DFT results

Formula	Space group	Case	Method	Remark	Result	experimental value
Au(110)/ZnPdF6(12-32) interface, coincidence cell 2	-	-	r2SCAN+rVV10	-	shortest nearest-neighbor distance across the interface 2.15 Å; dipole-induced potential shift at the interface -2.90 eV	-
P63/mmc Ti2AlN(0001) on Fd-3m Si(111)	-	-	r2SCAN+rVV10 with HSE06 band edges	this method failed a lab check: a barrier's change between two metals on one substrate	electron Schottky barrier 0.256 eV; hole Schottky barrier 0.859 eV	-
NbS	P-6m2	-	r²SCAN	-	average volume per atom 15.6 Å3/atom	volume = 15.55 Å³/atom (diffraction)
diamond (C)	-	-	r²SCAN	-	average volume per atom 5.6 Å3/atom	volume = 5.67 Å³/atom (323 K, diffraction)
YOF(01-12)/tetragonal PbTiO3(100) junction	-	-	r2SCAN+rVV10 with HSE06 band edges	-	valence band discontinuity ΔE_v (positive if higher in YOF) -1.53 eV; conduction band discontinuity ΔE_c (positive if higher in YOF) 2.27 eV	-
Ag(100)/Ge(100) interface	-	-	r2SCAN+rVV10	-	shortest nearest-neighbor distance across the interface 2.66 Å; dipole-induced potential shift at the interface -0.271 eV	-
BeO(11−20) (wurtzite structure) with a Pt(001) overlayer	-	-	r2SCAN+rVV10	-	equilibrium interfacial distance d_0 2.16 Å	-
TiO2(101) [P4_2/mnm]/Te2O5(001) junction	-	-	r2SCAN+rVV10 with HSE06 band edges	-	valence band discontinuity ΔE_v (positive if higher in TiO2) 0.301 eV; conduction band discontinuity ΔE_c (positive if higher in TiO2) 0.341 eV	-
Ta5WC3	P3m1	partner: Cu(111)	r²SCAN	-	r²SCAN adhesion energy per unit area on copper (111) 3.87 J m-2	-
Mg2Si(110)/As2Se3(010) junction	-	-	r2SCAN+rVV10 with HSE06 band edges	-	valence band discontinuity ΔE_v (positive if higher in Mg2Si) 0.893 eV; conduction band discontinuity ΔE_c (positive if higher in Mg2Si) -0.535 eV	-
amorphous Al0.8Sc0.2O1.5 on top of 4H-SiC	-	-	r2SCAN with hybrid band edges	a learned potential made the glass	valence band discontinuity ΔE_v (positive if higher in 4H-SiC) 2.63 eV	-
P21/m ZrTe3(001) on P-3m1 SrMg2Sb2(0001)	-	-	r2SCAN+rVV10	this method failed a lab check: work of separation	work of separation 0.562 J m-2	-
NdMg2(111)/BAs(111)A stack, coincidence cell 3	-	-	r2SCAN+rVV10 with HSE06 band edges	this method failed a lab check: a barrier's change between two metals on one substrate; 4f levels left out	electron Schottky barrier 1.06 eV; hole Schottky barrier 0.692 eV	-
Ta2N3F	Amm2	(0 1 0) surface plane	r²SCAN	-	ionization energy 7.71 eV	-
MgF2(100)/RbSmO2(10-14) interface	-	-	r2SCAN+rVV10	-	work of separation 0.483 J m-2; shortest nearest-neighbor distance across the interface 1.94 Å; dipole-induced potential shift at the interface 1.59 eV	-
P-6m2 NbN(10-12) on C2/m Ga2O3(100), fit 2	-	-	r2SCAN+rVV10 with HSE06 band edges	this method failed a lab check: a barrier's change between two metals on one substrate	electron Schottky barrier -0.0376 eV; hole Schottky barrier 4.21 eV	-